Computed values

FeCoTi2 (Fm-3m) by EAM (force field) => cell volume per atom 14.1 Å³ per atom
IrSbS (Pmn21) by PET-OMat-S (machine-learned potential) => cell volume per atom 19.7 Å³ per atom [observed: IrSbS (Pca21): volume 18.23 Å³/atom (diffraction)]
MoFeCuMg (P4mm) by PBEsol => cell volume per atom 13.9 Å³ per atom
Cd3Hg2S4Se (R3m) by PBE => cell volume per atom 27.1 Å³ per atom